Computed values

- I6Na2Te (No. 162), in the unit cell of Ag2TeI6: HSE06+D3 lowest zone-centre optic mode frequency (negative when imaginary) 20.82 cm⁻¹
- Bi4S3Sb2 (No. 164): DFT-LDA lowest zone-centre optic mode frequency (negative when imaginary) 20.94 cm⁻¹
- Mg2O8SnWZn2 (No. 12): r²SCAN lowest zone-centre optic mode frequency (negative when imaginary) 103.5 cm⁻¹
- MgHfAg4 (Cmmm): HSE03 lowest zone-centre optic mode frequency (negative when imaginary) 32.11 cm⁻¹
- AlHfIrSr (No. 216): PET-MAD-S 1.6 (machine-learned potential) lowest zone-centre optic mode frequency (negative when imaginary) 113.3 cm⁻¹
- Cu2CdGeTe4 (I-42m): DFT-LDA lowest zone-centre optic mode frequency (negative when imaginary) 44.70 cm⁻¹
- 3R-molybdenum disulfide (No. 160), uniaxial [0001] strain of +3%: rev-vdW-DF2 lowest zone-centre optic mode frequency (negative when imaginary) 279.2 cm⁻¹, κl,avg (300 K) 62.41 W/mK, lattice thermal conductivity κ⊥ (normal to c) at room temperature 92.84 W/mK, κl,avg (300 K, no isotope scattering) 72.92 W/mK; vs lab value: unstrained MoS2 (P63/mmc): thermal conductivity = 52 W/(m K) (298 K, few-layer), thermal conductivity = 110 W/(m K) (in the basal plane, 295 K, time-resolved magneto-optic Kerr effect)
- AsCuNa2Te4 (No. 121): MACE-MPA-0 (machine-learned potential) lowest zone-centre optic mode frequency (negative when imaginary) 40.30 cm⁻¹
- MoPt2Au2 (P-3m1), +2% uniaxial strain along [1-100]: EAM (force field) lowest zone-centre optic mode frequency (negative when imaginary) 27.71 cm⁻¹
- orthorhombic copper germanium selenide (No. 44), (010) plane strained biaxially by +1%: PET-OMat-S (machine-learned potential) lowest zone-centre optic mode frequency (negative when imaginary) 54.60 cm⁻¹
- ordered Cd0.5Hg0.5Se (No. 122): PET-OMAD-S (machine-learned potential) lowest zone-centre optic mode frequency (negative when imaginary) 24.85 cm⁻¹
- SrZn3Ga (I4mm): MACE-MPA-0 (machine-learned potential) lowest zone-centre optic mode frequency (negative when imaginary) 57.04 cm⁻¹